{"compound": "InAlP2", "space_group": "Pmn21", "system": "(100) surface, 6.0 Å film", "expt.": "Al0.5In0.5P (alloy, F-43m): smallest direct gap = 2.69 eV (film, 5 K)", "method": "GLLB-SC", "computed E_g [eV]": 2.45}
{"compound": "plumbous bromide", "space_group": "P3̄m1, trigonal", "system": "two-dimensional crystal, 1 layer thick", "method": "rev-vdW-DF2", "ionization energy [eV]": 7.19}